DFT results

## Ti2FeIr2CuGa2 [P-4m2], -1.5% biaxial strain in the (001) plane
MACE-MPA-0 (machine-learned potential) results
E(ε) − E(0): 3.092 meV/atom
⟨σ_∥⟩ (tension positive): -2.141 GPa

## Cd2Zn2Se3Te [C2], -1% biaxial strain in the (001) plane
Stillinger-Weber (force field) results
atomic volume: 26.3 Å3/atom

## Pd1 Ta1 [P4/nmm], [100] axis strained uniaxially by -2%
LDA results
average DOS within approximately ±0.2 eV of the Fermi level: 0.581 states/eV per atom
average Fermi velocity: 4.350 10⁵ m/s
E(ε) − E(0): 2.236 meV/atom
uniaxial stress σ (positive in tension): -2.019 GPa

## Li6TaBiO8 [Fmm2], -1% uniaxial strain along [010]
GGA-PBEsol results
atomic volume: 9.7 Å3/atom

## Ba2 F1 Lu1 O3 [P4/nmm]
PBE0 results
calculated band gap: 5.60 eV

## 6R-TaS2, (0001)-plane biaxial strain: -3%
rev-vdW-DF2 results
average DOS within approximately ±0.2 eV of the Fermi level: 0.547 states/eV per atom
E(ε) − E(0): 28.12 meV/atom
⟨σ_∥⟩ (tension positive): -7.999 GPa

## Ca1 Hf2 K1 O6 [Cmmm]
SevenNet-0 (machine-learned potential) results
min. optical phonon freq. at Γ (imag. as negative): -125.4 1/cm

## Ti3HfNb2GeSi2 [Amm2]
GGA-PBEsol results
atomic volume: 16.1 Å3/atom

## Cs3BiO4 [Imm2]
MACE-MPA-0+D3(BJ) (machine-learned potential) results
enthalpy of formation: -1.42 eV/atom

## C6 Ti2 V3 W1 [P-3m1], constrained to the Ta3WTi2C6 lattice
r²SCAN results
average nearest-neighbor distance ⟨d_NN⟩: 2.187 Å
mean V-site bond distance (CN = 6): 2.180 Å

## Lu2 O3 [Cmcm], -3% equibiaxial strain in (010), other strain components zero
r²SCAN results
median of the energy distribution of optical transitions: 9.830 eV
E(ε) − E(0): 33.98 meV/atom
⟨σ_∥⟩ (tension positive): -14.33 GPa

## Co4SiGe [Pmc21], on the lattice of Ru4SiGe
HSE results
magnetic moment: 1.08 Bohr magnetons per atom

## In2 La1 Na1 P2 [P-3m1]
PET-OMAD-S (machine-learned potential) results
remark: without LO-TO splitting
highest-frequency Γ mode without LO–TO splitting: 213 1/cm

## As2 V3 [P4/m]
LDA results
average DOS within approximately ±0.4 eV of the Fermi level: 0.950 states/eV per atom
spin polarisation of the electronic states near the Fermi level: 9.02 %
max. atomic spin moment m_s: 1.127 Bohr magnetons

## Al1 Co3 Fe2 [C2/m]
GGA-PBEsol results
atomic volume: 11.1 Å3/atom

## Al1 In1 Se3 [Cmc21], (010)-plane biaxial strain: -1.5%
DD-RSH-CAM results
calculated band gap: 2.63 eV

## Ge2 Si1 Sn2 [R3m], (0001)-plane biaxial strain: -1.2%
SevenNet-0 (machine-learned potential) results
atomic volume: 27.5 Å3/atom

## Cd1 Se5 Sn4 [I4/m], under 3 GPa
GGA-PBEsol results
atomic volume: 24.4 Å3/atom

## TaNbAl6 [Amm2]
GGA-PBEsol results
enthalpy of formation: -0.38 eV/atom

## Al1 Cu2 Ti1 [P63/mmc], (0001)-plane biaxial strain: +1.5%
HSEsol results
average DOS within approximately ±0.2 eV of the Fermi level: 0.252 states/eV per atom

## 2H-NbS2 [P63/mmc], [11-20] axis strained uniaxially by -2%
GFN1-xTB (tight binding) results
calculated band gap: 0.00 eV
measured: unstrained NbS2 (P63/mmc): band gap 0 eV (a metal, no gap)

## half-Heusler ZrPdPb
QSGW results
calculated minimum direct energy gap: 1.431 eV

## At2 Cl1 La1 [R3m]
r2SCAN+D3(BJ) results
m_h* (harmonic average over directions): 0.533 mₑ

## Na3 Te4 V1 [I-43m]
HSE03 results
calculated minimum direct energy gap: 0.724 eV

## β-B2O3 [Cmc21]
LDA results
remark: doubtful: it includes the strain energy of another functional's geometry
total energy with respect to the P3121 structure: -103.2 meV/atom

## Co2 Mg1 Zr1 [Fm-3m]
EAM (force field) results
remark: without LO-TO splitting
highest-frequency Γ mode without LO–TO splitting: 354 1/cm

## C13H11Br2N2Sb [Cm]
r²SCAN results
calculated band gap: 2.24 eV

## Mn1 Ni1 Pt6 Re1 [Fmm2]
r²SCAN results
remark: doubtful
enthalpy of formation: -0.24 eV/atom

## Cd7Se5Te2 [R3m]
r²SCAN results
enthalpy of formation: -0.68 eV/atom

## C5 Hf2 W1 Zr2 [R-3m]
r²SCAN results
enthalpy of formation: -0.87 eV/atom

## Ga2 Pt4 Sc1 Ta1 [P-6m2]
r²SCAN results
atomic volume: 16.6 Å3/atom

## B3 Ga1 N4 [Imm2]
r2SCAN+D3(BJ) results
atomic volume: 10.4 Å3/atom